First-principles data

According to EAM (force field), bcc Fe (space group Im-3m) (-2% biaxial strain in the (001) plane) has an energy relative to the unstrained cell of 5.994 meV/atom and a mean in-plane stress, positive in tension of -4.004 GPa.

According to GFN1-xTB (tight binding), In3Ga3Al2N8 (indium gallium aluminum nitride) (space group P3m1, #156) has a volume of 14.4 Å³ per atom.

According to PBE, ZnSnSSe (space group P3m1, #156) (remark: doubtful: it relaxed to a cell whose proportions differ from the given one's by over 8%) has a formation energy of -0.48 eV per atom.

At the rev-vdW-DF2 level, Pb2BiTaO6 (space group Pmm2) (at 3 GPa) shows a computed smallest direct gap of 1.283 eV.

At the PBEsol level, chalcopyrite silver selenogallate ((001) biaxial strain, ε_∥ = +4.5%, ε_⊥ = 0) (remark: doubtful) shows an energy relative to the unstrained cell of 35.97 meV/atom.

According to rev-vdW-DF2, Ni2Sb2S3Se3 (space group R3, #146) has a volume of 21.9 Å³ per atom.

At the LDA level, SnSi2O6 (space group C222) (+2% uniaxial strain along [010], other dimensions held) shows an energy relative to the unstrained cell of 1.584 meV/atom and a uniaxial stress, positive in tension of 1.875 GPa.

According to r2SCANh, CaSrTi2O6 (calcium strontium titanium oxide) (space group Pmm2, #25) (under uniaxial strain of +1.5% in the [100] direction) has a computed smallest direct gap of 3.524 eV.

At the PBE level, PbTiNAs (space group P3m1, #156) shows a lattice constant a of 3.287 Å, a lattice constant c of 8.535 Å, a density of 7.152 g/cm³ and a mean distance to the nearest neighbour of 2.327 Å.

According to PBE, argutite (germanium(IV) oxide) (-3% isotropic strain within the (001) plane) has a strain normal to the (001) plane of 2.059 %.

According to PBEsol, Cu2In2S3Se (space group C2, #5) (under uniaxial strain of +1% in the [010] direction) has a volume of 21.6 Å³ per atom.

According to MACE-MPA-0 (machine-learned potential), the Co-Au-Ag-Sn compound CoAu2AgSn4 (space group P2/m, #10) (under uniaxial strain of +1% in the [010] direction) has an energy relative to the unstrained cell of 0.388 meV/atom and a uniaxial stress, positive in tension of 0.571 GPa.

At the PBE level, TlLuTe2 (thallium lutetium telluride) (space group R-3m, #166) (remark: without LO-TO splitting) shows a highest zone-center phonon frequency of 133 cm⁻¹.

According to PBEsol, Ti2SiGe (space group P-6m2, #187) (-0.8% isotropic strain within the (0001) plane) has a lattice constant a of 3.448 Å, a lattice constant c of 6.524 Å, a density of 4.856 g/cm³, a mean distance to the nearest neighbour of 2.562 Å, a shortest distance from Ti to its first shell of neighbours of 2.551 Å and a longest distance from Ti to its first shell of neighbours of 2.596 Å.

At the PBEsol level, Sr3Ge2As4 (space group P2_1/c, #14) (-1% isotropic strain within the (001) plane) shows a volume of 26.6 Å³ per atom. As measured, unstrained Sr3Ge2As4 (P21/c) has a volume of 27.21 Å³/atom (diffraction).

At the rev-vdW-DF2 level, SnSiSe2F2 (space group Pmn2_1, #31) shows a volume of 22.6 Å³ per atom.

At the HSEsol level, Al2PSb (space group R3m, #160) (at 1 gigapascals) shows a computed band gap of 1.08 eV.

According to PET-OMat-S (machine-learned potential), half-Heusler MgCuSb (space group F-43m, #216) has a volume of 20.2 Å³ per atom. As measured, it has a volume of 19.55 Å³/atom (diffraction).

According to r2SCAN, SnC (tin monocarbide) (space group P6_3mc, #186) has a mean electron effective mass of 0.09 electron masses.

According to r2SCAN, Ti2ZrMoSi4 (titanium zirconium molybdenum silicide) (space group C2/m, #12) has a formation energy of -0.55 eV per atom.

According to CHGNet 0.3.0+D3(BJ) (machine-learned potential), ScInAl4N6 (space group Cm) (-1.5% biaxial strain in the (001) plane) has an energy relative to the unstrained cell of 4.544 meV/atom and a mean in-plane stress, positive in tension of -4.291 GPa.

According to GFN1-xTB (tight binding), Ti2VCN2 (space group C2, #5) (ordered C2 structure) has a bulk modulus of 242 GPa.

At the PET-OMat-S (machine-learned potential) level, Sr3Mn2O8 (strontium manganese oxide) (space group R-3m, #166) shows a bulk modulus of 78 GPa.

At the PBE level, Cd3B2Pb3C2 (space group P-6m2) (at 8 GPa) shows a computed band gap of 0.00 eV.